Computed values

| Compound | Symmetry | Case | Method | Result | experiment |
|---|---|---|---|---|---|
| CdPbSSe | R3m, rhombohedral | P = 2 GPa | DFT (PBEsol) | calculated band gap 0.4 eV | - |
| AgAu2In3Sn6 | Cm, monoclinic | - | DFT (r2SCAN) | density of states within about 0.4 eV of the Fermi level 0.384 states/eV per atom | - |
| calcium acetylide (CaC2) | R-3m, rhombohedral | - | PET-MAD-S 1.6 (machine-learned potential) | volume 17 Å³/atom | CaC2 (P-1): volume 16.32 Å³/atom (diffraction) |
| Ga6PN5 | P31m | - | DFT (PBEsol) | lattice constant a 5.701 Å; lattice constant c 5.365 Å; density 5.711 g/cm³; mean distance to the nearest neighbour 1.982 Å; shortest distance from P to its first shell of neighbours 2.268 Å; longest distance from P to its first shell of neighbours 2.297 Å | - |
| t-elemental selenium | - | -0.8% (10-10) biaxial strain | r2SCAN+D4 | volume 27 Å³/atom | unstrained Se (P3221): volume 27.10 Å³/atom (diffraction) |
| ordered Mg0.5Cd0.25Zn0.25O | Pm, monoclinic | -2% (001) biaxial strain | DFT (PBEsol) | longest distance from Mg to its first shell of neighbours 2.015 Å; strain normal to the (001) plane 2.239 % | - |
| Ag3AsSe3 | R3c | -3% biaxial strain in the (0001) plane, other dimensions held | r2SCAN+D4 | hole mass (harmonic mean over directions) 0.425 m_e | - |
| MoNbSe4 | P-6m2 | - | PBE+D3(BJ) | density 6.849 g/cm³; mean distance to the nearest neighbour 2.561 Å; lattice constant a 3.349 Å; lattice constant c 12.59 Å; mean distance from the Nb site to its 6 nearest neighbours 2.580 Å | - |
| Na2CrMnO4 | C2/c | - | PBE+U | energy of formation -2.1 eV/atom | - |
| Ge3Si11 | Imm2 | - | GFN1-xTB (tight binding) | volume 22 Å³/atom | - |
| AlCu2O4Sc | P-3m1, trigonal | - | DFT (PBEsol) | static permittivity 11 | - |
| O6SrTi3 | P4/mmm, tetragonal | - | r2SCAN+rVV10 | volume 11 Å³/atom | - |